DFT results

formula & space group & system & method & remark & result & lab value \\
\hline
trigonal Ga2AlAs3 & P3m1, No. 156 & - & r2SCAN meta-GGA & - & V/N 22.8 Å³ per atom & - \\
monoclinic Pd3Pt2NiSi3 & Pm, No. 6 & - & GGA-PBEsol & - & V/N 13.6 Å³ per atom & - \\
cubic AgCdSb & F-43m, No. 216 & - & PET-OMat-S (machine-learned potential) & - & wavenumber of the lowest-lying optical phonon at the Brillouin zone centre (negative if imaginary) 75.84 cm⁻¹ & - \\
Pd2SiGe & P21 & -3% uniaxial strain along [010], other dimensions held & GGA-PBE & - & mean density of states in a window of roughly ±0.2 eV centred on E_F 0.300 states/eV per atom; E_strained − E_unstrained 10.98 meV per atom; longitudinal stress in uniaxial tension (+) or compression (−) -7.795 GPa & - \\
trigonal Al4TaC4 & P-3m1, No. 164 & - & SevenNet-0 (machine-learned potential) & - & formation energy per atom -0.24 eV/atom & - \\
AlGa3O6 & R3 & -2% biaxial strain in the (0001) plane & HSE06@PBE & - & calculated bandgap energy 5.03 eV & Al0.5Ga1.5O3 (alloy, monoclinic beta, C2/m): band gap = 5.15 eV (film, XPS energy loss onset) \\
rhombohedral CdCuO2 & R3m, No. 160 & - & GGA-PBE & - & mass per unit volume 6.069 g/cm³; average distance from each atom to its closest neighbor 2.039 Å; lattice constant a 3.406 Å; lattice constant c 16.99 Å; mean distance d_avg of the 4 nearest atoms from the Cu site 2.015 Å & - \\
tetragonal PbTiO2S & P4/mmm, No. 123 & - & RPBE & - & formation energy per atom -1.68 eV/atom & - \\
trigonal AuNbCSn & P3m1, No. 156 & under 0.5 GPa & optB86b-vdW & doubtful & mean density of states in a window of roughly ±0.2 eV centred on E_F 0.520 states/eV per atom & - \\
zincblende CdSe & F-43m, No. 216 & - & PBEsol+D3(BJ) & - & calculated minimum direct energy gap 0.501 eV & band gap = 1.7 eV (zincblende, 300 K) \\
rhombohedral ScInGa2O6 & R3, No. 146 & - & GGA-PBEsol & - & calculated bandgap energy 2.80 eV & - \\
rhombohedral InAlSe3 & R-3, No. 148 & - & SCAN & - & calculated bandgap energy 0.67 eV & - \\